TiFeAl (space group Cmcm, orthorhombic); PBEsol; net spin moment 0.29 μB/atom
BaSrIn2Se5 (space group Pna2_1, orthorhombic); r²SCAN; density 4.83 g/cm3; decomposition energy ΔEd (compound minus competing phases) 75 meV/atom; energy of cohesion 3.80 eV atom⁻¹
LaCoO3 (space group R-3c); r2SCAN+U; formation enthalpy -2.55 eV atom⁻¹ [measured: formation enthalpy -1232 kJ/mol (powder, 298.15 K, acid solution calorimetry)]
Ba2CoNi4Ge4 (space group C2/m, monoclinic); r²SCAN; V/N 19.4 Å3/atom
Mn5SiO12 (space group P-1, triclinic); r2SCAN+U; bulk modulus 257 GPa
La4Ti5TcO18 (space group P-3); HSE06; net spin moment 0.00 μB/atom
ZrTi2C (space group P-3m1, trigonal); r²SCAN; formation enthalpy -0.51 eV atom⁻¹
MgVMo3N6 (space group P-6c2, hexagonal); r²SCAN; formation enthalpy -0.87 eV atom⁻¹
ordered Ba0.5Sr0.5ReO3 (space group Fm-3m, cubic); HSE06; calculated band-gap energy 2.49 eV
Au4MoTe4 (space group P-1, triclinic); r2SCAN+rVV10; density 10.87 g/cm3; decomposition energy ΔEd (compound minus competing phases) 99 meV/atom; energy of cohesion 3.51 eV atom⁻¹; density of states at the Fermi energy 0.21 per eV per atom
CoMnFeCrN4 (space group P3m1); r²SCAN; density 6.21 g/cm3; decomposition energy ΔEd (compound minus competing phases) 147 meV/atom; energy of cohesion 4.68 eV atom⁻¹; density of states at the Fermi energy 0.31 per eV per atom
rock-salt SrO (space group Fm-3m); r²SCAN; G 59.9 GPa; E-modulus 148 GPa [measured: shear modulus 58.7 GPa, Young's modulus 142.3 GPa (300 K, Hill average of single-crystal elastic constants)]